| Compound | Symmetry | System | Theory | Remark | Result | experimental value |
|---|---|---|---|---|---|---|
| tetragonal ordered Ba0.5Sr0.5HfO3 | P4/mmm | - | r²SCAN | - | effective mass of electrons 0.48 m_0 | - |
| 4H-SiC | P6_3mc | sheared by +3.6% between the [11-20] and [1-100] axes | GW (G0W0 from PBE) | - | calculated smallest valence-to-conduction band gap at the same k-point 4.125 eV | unstrained SiC (3C, F-43m): smallest direct gap = 5.8 eV (X5v-X1c critical point transition, assigned with band calculation, reflectivity) |
| monoclinic Mn3ZnSSe3 | Pm | - | PET-OMat-S (machine-learned potential) | - | Hill shear modulus 16.23 GPa; isotropic Young's modulus in the Voigt–Reuss–Hill (VRH) scheme 44.11 GPa | - |
| Ta2Si3C5 | R3m | - | MACE-MPA-0 (machine-learned potential) | - | cell volume per atom 12.1 Å^3/atom | - |
| monoclinic ordered Ta0.6Nb0.4C | Cm | uniaxial [001] strain of +1.5%, laterally clamped | PBEsol | - | mean nearest-neighbour distance 2.257 Å; minimum first-shell distance around Ta 2.248 Å; maximum distance from Ta to its first-shell neighbors 2.281 Å | - |
| tetragonal ordered Al0.5Ga0.5Sb | P-4m2 | - | PBEsol | - | orientationally averaged effective hole mass (harmonic average) 0.064 m_0 | - |
| chalcopyrite CuInSe2 | - | under uniaxial strain of -1% in the [001] direction | PBE | - | lattice parameter along the a axis 5.881 Å; unit-cell parameter c 11.68 Å; D_calc 5.527 g/cm³; mean nearest-neighbour distance 2.492 Å; minimum first-shell distance around Se 2.439 Å; maximum distance from Se to its first-shell neighbors 2.652 Å | unstrained CuInSe2 (chalcopyrite, I-42d): a = 5.782 Å, density = 5.77 g/cm³ |
| tetragonal Cu3Co2Ni | P4/mmm | - | SevenNet-l3i5 (machine-learned potential) | - | bulk modulus B 178 GPa | - |
| trigonal ordered CuS0.5Se0.5 | P3m1 | biaxial ε∥ = -2.25%, (0001) plane | PBEsol | - | lattice parameter along the a axis 3.721 Å; unit-cell parameter c 17.10 Å; D_calc 5.786 g/cm³; mean nearest-neighbour distance 2.258 Å; minimum first-shell distance around S 2.120 Å; maximum distance from S to its first-shell neighbors 2.283 Å | - |
| tetragonal MnFeCo | I4mm | sheared by +3.38% between the [100] and [001] axes | MACE-MPA-0 (machine-learned potential) | - | ΔE vs. the undeformed cell 5.065 meV atom⁻¹; shear stress component 4.291 GPa | - |
| trigonal SbVS4 | P3m1 | biaxial ε∥ = -1%, (0001) plane | PBE+D3(BJ) | - | cell volume per atom 19.6 Å^3/atom | - |
| orthorhombic ordered RbCl0.6Br0.4 | Immm | - | PBEsol | doubtful | orientationally averaged effective hole mass (harmonic average) 1.886 m_0 | - |
| tetragonal ordered Ba0.5Sr0.5Bi3 | P4/mmm | - | PBEsol | - | lattice parameter along the a axis 5.006 Å; unit-cell parameter c 10.18 Å; D_calc 9.625 g/cm³; mean nearest-neighbour distance 3.534 Å; minimum first-shell distance around Sr 3.532 Å; maximum distance from Sr to its first-shell neighbors 3.540 Å | - |
| NbMoS2Se2 | P3m1 | -2.4% biaxial strain in the (0001) plane | LDA | - | calculated band gap 0.00 eV | - |
| cubic Ni | Fm-3m | - | optB86b-vdW | - | C12 171.0 GPa; C44 135.4 GPa; maximum local spin moment 0.598 Bohr magnetons | C12 = 147 GPa (single crystal, bulk value, ultrasonic), C44 = 118.5 GPa (single crystal, magnetically saturated), ordered moment = 0.62 μB (for Ni, neutron scattering) |
| tetragonal LaTeF | P4/nmm | - | PET-MAD-S 1.6 (machine-learned potential) | - | cell volume per atom 23.8 Å^3/atom | - |
| paraelectric SbSI | Pnma | under uniaxial strain of +1.2% in the [010] direction | r²SCAN+rVV10 | doubtful | orientationally averaged effective hole mass (harmonic average) 0.561 m_0 | - |
| W2TaS5Se | - | sheet | PBEsol | doubtful | work function φ 5.51 eV | - |
| α-quartz SiO2 | P3121 | - | r²SCAN | doubtful: it includes the strain energy of another functional's geometry | formation enthalpy -3.05 eV atom⁻¹ | formation enthalpy = -910.9 kJ/mol (298 K, Kubaschewski thermochemical tables) |
| tetragonal RuCoPd2Si8 | P4mm | biaxial ε∥ = +1.5%, (001) plane | PBEsol | - | out-of-plane strain ε⊥ for the (001) orientation -2.146 % | - |
| tetragonal NaFeAs | P4/nmm | uniaxial [001] strain of +2%, laterally clamped | PET-OMat-S (machine-learned potential) | - | frequency of the lowest Γ-point optical mode (negative values denote imaginary frequencies) 119.4 cm^-1 | - |
| monoclinic Ni2ZnNb2O8 | C2/c | - | PBE+U | - | cell volume per atom 11.4 Å^3/atom | - |
| tetragonal MoGeNi | I4mm | - | PBEsol | doubtful: the cells may differ in a second way, such as a distortion that only some of them made, so their differences needn't come from the stated change | mean distance between the nickel site and the 10 closest atoms 2.594 Å | - |
| cubic SrCr3Mn4O12 | Im-3 | - | r²SCAN | - | calculated gap between occupied and unoccupied bands at the sampled k-points (may overestimate the band gap, reported as 0 below 0.1 eV) 0.00 eV | - |
| MoSe2 | - | nanosheet, in-plane uniaxial ε = -1.2%, ⊥ shortest lattice translation | PBEsol | doubtful | effective mass of electrons 0.67 m_0 | - |
| Ni2AgSn | Fm-3m | +1.5% uniaxial strain along [111] | PBEsol | - | lattice parameter along the a axis 6.101 Å; D_calc 10.06 g/cm³; mean nearest-neighbour distance 2.629 Å; minimum first-shell distance around Sn 2.627 Å; maximum distance from Sn to its first-shell neighbors 2.687 Å; mean transverse strain ε_trans -0.424 % | - |
| trigonal ScCuS2 | P3m1 | under uniaxial strain of -1.6% in the [0001] direction | PBEsol | - | mean transverse strain ε_trans 0.444 % | - |
| tetragonal Ca2CuO2Cl2 | I4/mmm | - | PET-OMAD-S (machine-learned potential) | - | cell volume per atom 15.6 Å^3/atom | volume = 15.99 Å³/atom (diffraction) |
| orthorhombic Fe3Ni3Si2 | Pmmm | biaxial ε∥ = +1%, (100) plane | MACE-MPA-0 (machine-learned potential) | - | cell volume per atom 11.3 Å^3/atom | - |
| orthorhombic ordered Hf0.5Zr0.5NbO4 | Pmm2 | ε_biax = +2.25% in the (001) plane, all other strains zero | PBE | - | calculated band gap 0.00 eV | - |
| PtPdS4 | - | sheet, +3% biaxial strain in its plane | rev-vdW-DF2 | doubtful | orientationally averaged effective hole mass (harmonic average) 1.158 m_0 | - |
| tetragonal PbHgSeTe | P4/mmm | P = 2 GPa | PBEsol | - | volume change -3.566 % | - |